Calculated properties

With PBEsol+U+V (U and V by linear response), we obtain for hexagonal barium monoferrite (P6₃22) (element: Fe) a PBEsol+U+V band gap of 3.32 eV. Calculations on TiTa2Os2 (R-3m) with PBE yield a magnetic moment per atom of 0.00 μB per atom. Calculations on monoclinic K₂BeS₂O₈ (C2) with HSE06 yield a volume of 14.7 A^3/atom. With r²SCAN+rVV10, we obtain for monoclinic Cr₂Gd (C2) a magnetic moment per atom of 0.00 μB per atom. With r²SCAN+D4, we obtain for monoclinic NbSeI₃ (C2/c) a density of 5.29 g cm⁻³ and a decomposition energy ΔEd (compound minus competing phases) of 2 meV atom⁻¹. With vdW-DF-cx, we obtain for hexagonal thallous bromide (P6̄m2) an E_f of -0.78 eV/atom. Experiment gives TlBr (Pm-3m) a formation enthalpy of -172.4 kJ/mol (298 K). Calculations on monoclinic Mn₆Y₂O₉ (C2/m) with r2SCAN yield a magnetic moment per atom of 0.00 μB per atom. Calculations on triclinic Pb₂PO₄I (P1̄) with r2SCAN yield a density of 6.58 g cm⁻³, a decomposition energy ΔEd (compound minus competing phases) of 11 meV atom⁻¹ and a cohesion energy of 4.53 eV/atom. Calculations on orthorhombic FeTiAs (Pnma) (spin polarisation off) with r2SCAN yield a calculated energy band gap of 0.00 eV. With r²SCAN+rVV10, we obtain for tetragonal ThCu₂N₂ (I4₁/amd) (spin polarisation off) a volume of 13.8 A^3/atom. With r2SCAN, we obtain for tetragonal yttrium orthophosphate an ε_elec from r2SCAN of 3.12. With PBE, we obtain for SmTl (P4/mmm) a volume of 28.7 A^3/atom. Measurements on SmTl (P4/mmm) find a volume of 27.63 Å³/atom (diffraction). With r2SCAN, we obtain for ThAsNSe2 (P21/m) an E_f of -1.16 eV/atom. Calculations on trigonal PtAs₂O₆ (P3̄1m) with r2SCAN yield a calculated energy band gap of 0.93 eV. With r²SCAN+rVV10, we obtain for tetragonal KCsCl (P4/nmm) an E_f of -1.44 eV/atom. With HSE06 with 10% exact exchange, we obtain for tetragonal Mn₂CoO₆ (P4₂/mnm) (share: 10) a HSE06 band gap with 10% exact exchange of 0.51 eV. Calculations on orthorhombic MnSb₂S₄ (Ibam) with r²SCAN+rVV10 yield a magnetic moment per atom of 0.00 μB per atom. Calculations on cubic lead manganese tungstate (Fm3̄m) with r²SCAN+U yield a max. atomic moment of 4.19 Bohr magnetons, a μ_0M_s of 0.00 T and an energy change from FM to the most stable non-FM ordering of -10 meV per magnetic atom. With PBE, we obtain for CdMoTeO6 (P-421m) a calculated direct band gap of 3.32 eV. In the lab, CdMoTeO6 (P-421m) shows a band gap of 3.59 eV (tetragonal). Calculations on MgV3O4 (C2/m) with r²SCAN+U yield a density of 5.07 g cm⁻³ and a decomposition energy ΔEd (compound minus competing phases) of 11 meV atom⁻¹. With r2SCAN, we obtain for cubic Co₇Nb (Fm3̄m) an E_f of 0.09 eV/atom. With HSEsol, we obtain for K5Na3S4 (I-42m) an E_f of -1.14 eV/atom. Calculations on monoclinic lithium metazirconate with PBE yield a bulk elastic modulus of 99 GPa. With r²SCAN+D4, we obtain for orthorhombic zirconium(III) chloride (Cmcm) a density of 3.31 g cm⁻³ and a decomposition energy ΔEd (compound minus competing phases) of 54 meV atom⁻¹. Experiment gives ZrCl3 (phase not stated) a density of 3.05 g/cm³.